DFT results

When chalcopyrite silver gallium selenide is calculated with PBE, the volume is 25.7 Å³/atom. Experiment gives it a volume of 24.42 Å³/atom (diffraction).
We ran PBEsol on calcite-type vanadium borate (biaxially strained by +0.5% in the (0001) plane) and found that its volume is 8.8 Å³/atom. Measurements on unstrained VBO3 (R-3c) find a volume of 8.64 Å³/atom (diffraction).
We ran PET-OMAD-S+D3(BJ) (machine-learned potential) on ordered W0.5Mo0.5S2 (Pm) (biaxially strained by -1% in the (001) plane) and found that its volume is 16.1 Å³/atom.
When MnNb (R-3m) is calculated with PBE, the volume is 14.9 Å³/atom.
We ran PBE+D3(BJ) on PtTiSSe3 (P3m1) and found that its volume is 20.1 Å³/atom.
When L12 GaFe3 is calculated with PBEsol, the volume is 11.7 Å³/atom. In the lab, it shows a volume of 12.67 Å³/atom (diffraction).
When Sn2SrCaSe6 (Imm2) is calculated with PBEsol, the volume is 27.5 Å³/atom.
When antifluorite K2ReBr6 (Fm-3m) (+1.2% biaxial strain in the (001) plane) is calculated with PBE (remark: not the ground state), the volume is 33.9 Å³/atom. Experiment gives unstrained K2ReBr6 (Fm-3m) a volume of 31.65 Å³/atom (diffraction).
We ran PET-OMat-S (machine-learned potential) on TaNb2AsP2 (Cm) (+2% uniaxial strain along [100]) and found that its volume is 16.8 Å³/atom.
When TiHfPb2O6 (I4/m) is calculated with PBE, the volume is 13.3 Å³/atom.
When Al5Cu3AuAg (Cm) is calculated with PET-OMat-S (machine-learned potential), the volume is 15.5 Å³/atom.
We ran r2SCAN on SnHfLaNaO6 (I-4) and found that its volume is 13.0 Å³/atom.
When InGa3Te4 (P3m1) (-1.5% uniaxial strain along [1-100]) is calculated with rVV10, the volume is 32.6 Å³/atom.
We ran MACE-MPA-0 (machine-learned potential) on TiCaBaO4 (I4mm) and found that its volume is 14.4 Å³/atom.
When Ba2LaCu3O7 (Pmmm) (+1% biaxial strain in the (001) plane) is calculated with PBEsol, the volume is 13.7 Å³/atom.
We ran PET-OMat-S (machine-learned potential) on Cr3Si-type PtTi3 and found that its volume is 16.0 Å³/atom. When it is measured, the volume is 15.91 Å³/atom (diffraction).
When rock-salt RbH (Fm-3m) (-0.75% biaxial strain in the (001) plane) is calculated with PET-MAD-S 1.6 (machine-learned potential), the volume is 26.3 Å³/atom. As measured, unstrained RbH (Fm-3m) has a volume of 27.35 Å³/atom (298 K, diffraction).
We ran PET-OMAD-S (machine-learned potential) on GeSiN2O (P2_1) (biaxially strained by +1.5% in the (100) plane) and found that its volume is 13.2 Å³/atom.
We ran PBEsol on LuAP (R3c) (biaxially strained by +1.6% in the (0001) plane) and found that its volume is 10.2 Å³/atom.
When AlAgPt2W12 (P2/m) is calculated with MACE-MPA-0 (machine-learned potential), the volume is 15.7 Å³/atom.
We ran ADP (force field) on TaCu (C2/m) (-1% uniaxial strain along [100]) (remark: doubtful: it relaxed to a cell whose proportions differ from the given one's by over 8%) and found that its volume is 16.2 Å³/atom.
We ran PBEsol on AlGa2Sb3 (Imm2) and found that its volume is 28.8 Å³/atom.
We ran PBEsol on CuAu-ordered GaP0.5As0.5 (P-4m2) and found that its volume is 21.8 Å³/atom.
We ran r2SCAN on AlGaPSb (P3m1) and found that its volume is 24.7 Å³/atom.